Q: What does GGA-PBEsol give for rhombohedral NiO (nickel oxide) (#166) (+1.2% axial strain in the [0001] direction)?
A: The lattice parameter a is 2.910 Å, the c is 7.174 Å, the volumetric mass density is 7.072 g/cm³, the average distance from each atom to its closest neighbor is 2.062 Å, the minimum distance from Ni to its nearest neighbors is 2.062 Å and the maximum distance from Ni to its first-shell neighbors is 2.062 Å.
Experiment gives unstrained NiO (NaCl type, rhombohedrally distorted, R-3m) a = 4.18 Å. Experiment gives unstrained NiO (trigonal, R-3m) a density of 6.79 g/cm³ (296 K, X-ray density).

Task: estimate the GGA-PBE result for orthorhombic Ta2Se5 (tantalum selenide) (#65) (under 2 GPa pressure).
Answer: lattice parameter a 5.125 Å, unit-cell parameter b 15.28 Å, c 4.975 Å, volumetric mass density 6.453 g/cm³, average distance from each atom to its closest neighbor 2.499 Å and minimum distance from Ta to its nearest neighbors 2.463 Å

Q: What does r²SCAN give for tetragonal KLaSn2O6 (potassium lanthanum tin oxide) (#123)?
A: The lattice parameter a is 4.055 Å, the c is 8.167 Å, the volumetric mass density is 6.325 g/cm³, the average distance from each atom to its closest neighbor is 2.186 Å, the minimum distance from Sn to its nearest neighbors is 2.006 Å and the maximum distance from Sn to its first-shell neighbors is 2.077 Å.

Task: estimate the r²SCAN result for trigonal MgBe2N2 (magnesium beryllium nitride) (#164).
Answer: lattice parameter a 2.939 Å, c 5.060 Å, volumetric mass density 3.085 g/cm³ and average distance from each atom to its closest neighbor 1.851 Å
When it is measured, a = 2.955, c = 5.088 Å (diffraction).

Task: estimate the GGA-PBE result for monoclinic Hf2Ti2Si3Ge (#6).
Answer: lattice parameter a 5.168 Å, unit-cell parameter b 3.744 Å, c 6.791 Å, volumetric mass density 7.705 g/cm³, average distance from each atom to its closest neighbor 2.566 Å and conventional-cell β 90.89 deg

Task: estimate the PBE+U result for monoclinic Li8Cu3Co2O10 (lithium copper cobalt oxide) (#8).
Answer: lattice parameter a 6.758 Å, unit-cell parameter b 13.79 Å, c 5.308 Å and conventional-cell β 108.9 deg

Task: estimate the GGA-PBEsol result for Heusler FeCo2In (#225).
Answer: lattice parameter a 5.883 Å, volumetric mass density 9.414 g/cm³, average distance from each atom to its closest neighbor 2.547 Å, minimum distance from In to its nearest neighbors 2.547 Å and maximum distance from In to its first-shell neighbors 2.547 Å
Experimentally, it has a = 5.716 Å (diffraction).

Task: estimate the GGA-PBE result for orthorhombic Ho9Fe5Si8 (holmium iron silicide) (#71).
Answer: lattice parameter a 4.115 Å, unit-cell parameter b 8.916 Å and c 22.25 Å